First-principles data

MgHfZrAg (P4mm, tetragonal) by PBEsol => formation energy from the elements -0.12 eV per atom
Cd2Zn4SeTe5 (P3m1, trigonal) by PBEsol => calculated direct band gap 0.313 eV
Sn3GaN (Cmcm, orthorhombic) by r2SCAN => N(E) within ~0.2 eV of EF 0.365 states/eV per atom
ε-MoO3 by r2SCAN+rVV10 => volume 12.3 Å3/atom [expt.: MoO3 (Pnma): volume 12.68 Å³/atom (293 K, diffraction)]
Na5CuN2 (I4/mmm, tetragonal), +0.5% uniaxial strain along [001] by revTPSS => N(E) within ~0.2 eV of EF 0.431 states/eV per atom
ordered Hg0.8Zn0.2Se0.2Te0.8 (Cm, monoclinic) by PBEsol => polycrystalline shear modulus in the Voigt-Reuss-Hill approximation 15.65 GPa, VRH Young's modulus 42.06 GPa, Poisson's ratio (Hill) 0.344, vL (polycrystal) 2.939 km/s, polycrystalline shear wave velocity 1.435 km/s, Debye temperature derived from elastic moduli 151.4 K
Sc2O3 (Pbca, orthorhombic), +2.4% biaxial strain in the (100) plane by HSE06 (remark: doubtful) => directional harmonic mean hole mass ⟨1/mh*⟩⁻¹ 1.323 mₑ
LiHfRhGe (F-43m, cubic) by MACE-MPA-0 (machine-learned potential) => formation energy from the elements -0.73 eV per atom